[r2SCAN+rVV10] CuAlGe2As4 in I-4: volume = 21.9 Å³ per atom
[rev-vdW-DF2] BeICl in C2/c: volume = 28.9 Å³ per atom
[DFT (PBEsol)] Rh3PtPbSb3 in P3m1: volume = 19.5 Å³ per atom
[DFT (r2SCAN)] ThN6 in P63/m: volume = 18.0 Å³ per atom
[DFT (r2SCAN)] Dy2Hg2Sn in Immm: volume = 25.6 Å³ per atom
[r2SCAN+rVV10] AgSnBSe4 in I-4: volume = 24.8 Å³ per atom
[r2SCAN+rVV10] SrGeSeS in P21/c: volume = 25.5 Å³ per atom
[DFT (r2SCAN)] AcNiSb in P63/mmc: volume = 25.7 Å³ per atom
[r2SCAN+rVV10] rubidium disulfide (Rb2S2) in P-62m: volume = 33.8 Å³ per atom [observed: Rb2S2 (R-3m): volume 39.38 Å³/atom (diffraction)]
[DFT (r2SCAN)] HoVO4 in I41/amd: volume = 13.1 Å³ per atom [observed: volume 13.30 Å³/atom (diffraction)]
[r2SCAN+rVV10] RbF2 in I4/mmm: volume = 18.6 Å³ per atom
[DFT (r2SCAN)] Ga2SiS5 in Imm2: volume = 21.8 Å³ per atom
[r2SCAN+rVV10] KAsS2 in Cc: volume = 27.6 Å³ per atom
[DFT (r2SCAN)] Nb3GaB4 in P-6m2: volume = 11.3 Å³ per atom
[HSE06+D3] InGaS3 in Ama2: volume = 22.4 Å³ per atom
[DFT (r2SCAN)] ThPCl in P4/nmm: volume = 28.6 Å³ per atom
[rev-vdW-DF2] KNaH2 in R-3m: volume = 17.9 Å³ per atom
[r2SCANh] RbCuTiTe3 in Pnna: volume = 34.2 Å³ per atom
[r2SCAN+rVV10] KNaBe2F6 in C2/c: volume = 12.0 Å³ per atom
[DFT (r2SCAN)] rock-salt manganese(II) oxide: volume = 10.8 Å³ per atom [observed: volume 10.97 Å³/atom (diffraction)]
[r2SCAN+rVV10] BaB2P4 in C2: volume = 19.7 Å³ per atom
[DFT (r2SCAN)] CsCaTaO4 in R-3: volume = 21.3 Å³ per atom
[optB86b-vdW] HgBi2Po4 in R-3m: volume = 34.8 Å³ per atom
[DFT (r2SCAN)] TiTcH in P4/mmm: volume = 10.9 Å³ per atom
[DFT (r2SCAN)] OsS2 in Pnnm: volume = 15.5 Å³ per atom [observed: OsS2 (Pa-3): volume 14.79 Å³/atom (diffraction)]
[r2SCAN+rVV10] antimony(III) oxide (Sb2O3) in P-3c1: volume = 22.0 Å³ per atom [observed: Sb2O3 (Fd-3m): volume 17.17 Å³/atom (diffraction)]
[DFT (PBEsol)] PaO(IO4) in Pna21: volume = 13.4 Å³ per atom
[r2SCAN+rVV10] CsBiCl2F2 in Cmcm: volume = 26.1 Å³ per atom
[DFT (r2SCAN)] Mg2Ru2Al in I4/mmm: volume = 15.8 Å³ per atom
[DFT (r2SCAN)] CuW3O9 in P4/mmm: volume = 13.3 Å³ per atom
[r2SCAN+rVV10] In2Sb2Te3Se2 in R-3m: volume = 31.5 Å³ per atom
[DFT (r2SCAN)] NaCu2VS4 in P-42m: volume = 22.7 Å³ per atom